| crystal | symmetry | case | lab value | method | remark | calculated energy band gap [eV] |
|---|---|---|---|---|---|---|
| Au2In2SnBi | Cm | - | - | r2SCAN | - | 0.00 |
| RbTlLaInO4 | P2/m | - | - | r2SCAN | - | 1.67 |
| Ta2WCu | - | (110) surface slab, about 9 Å thick, with Pt for the outermost Cu | - | HSE06 | - | 0.00 |
| Bi4O7 | P-1 | - | band gap = 1.82 eV (powder, UV-vis diffuse reflectance) | PBEsol | - | 0.97 |
| γ-palladium(II) chloride | - | atomically thin sheet, 4 layers | - | rVV10 | - | 0.56 |
| SrNi3Ge2(10-10) surface | P63/mmc | 6.9 Å film | - | HISS | - | 0.00 |
| Ca3Cu2O4Br2 | I4/mmm | atomically thin sheet, 2 layers | - | HSE06+D3(BJ) | - | 0.00 |
| HMnCl3 | P-1 | - | - | HISS | not the ground state | 5.51 |
| NaRhS2(10-10) surface | P-3m1 | 9.3 Å film | - | HSE06 | - | 1.15 |
| Tl2SeCl2Br4(101) surface | I4/m | 5.8 Å film | - | HSE06 | - | 2.80 |
| HgAsP(11-20) surface | R3m | 10.2 Å film | - | HISS | - | 0.29 |
| MnRh2Si | Fm-3m | - | - | LDA | - | 0.00 |
| Sr2SbBr(101) surface | I41/amd | 11.6 Å film | - | mTASK | doubtful | 2.61 |
| AgSeO3 | P21/m | atomically thin sheet, 1 layer | - | vdW-DF2 | - | 0.00 |
| Pt2AuAg8 | C2/m | (100) surface, 14.0 Å film | - | HSE06 | - | 0.00 |
| Mg3HfTi2N6(010) surface | C2/m | 9.2 Å film | - | HSEsol | - | 2.08 |